According to r2SCAN+rVV10, rhombohedral N<sub>2</sub>O<sub>2</sub>RbY<sub>2</sub>Zr in R-3m has an average volume per atom of 14.8 Å³/atom.
According to r2SCAN, rhombohedral Pd-Cu-Ag compound Pd<sub>2</sub>CuAg in R-3m has an average volume per atom of 14.7 Å³/atom.
According to r2SCAN, cubic RuO<sub>4</sub> (ruthenium oxide) in I-43m has an average volume per atom of 17.9 Å³/atom.
At the r2SCAN level, tetragonal Pr-Ir-Ag compound Pr<sub>2</sub>IrAg in P4/mmm shows an average volume per atom of 24.7 Å³/atom.
At the r2SCAN level, hexagonal TaC (tantalum carbide) in P6<sub>3</sub>/mmc shows an average volume per atom of 11.1 Å³/atom. In the lab, TaC (Fm-3m) shows a volume of 11.04 Å³/atom (diffraction).
According to r2SCAN+U, gamma-MnO2 in C2/m has an average volume per atom of 9.7 Å³/atom. In experiments on it, the volume is 9.73 Å³/atom (diffraction).
At the r2SCAN+rVV10 level, tetragonal CaHg<sub>2</sub>Cl<sub>6</sub> (calcium mercury chloride) in P4<sub>2</sub>/mnm shows an average volume per atom of 26.8 Å³/atom.
At the PBEsol level, K2ReO3 in Immm shows an average volume per atom of 17.7 Å³/atom.
According to optB86b-vdW, NbTe2I2 in C2/m has an average volume per atom of 32.5 Å³/atom.
According to r2SCAN, orthorhombic BCuO<sub>2</sub> in Fddd has an average volume per atom of 14.8 Å³/atom.
According to PBE0, CaMgW2O8 in P-4n2 has an average volume per atom of 18.1 Å³/atom.
According to r2SCAN, tetragonal AlLaO<sub>6</sub>SrTi in I-4 has an average volume per atom of 11.4 Å³/atom.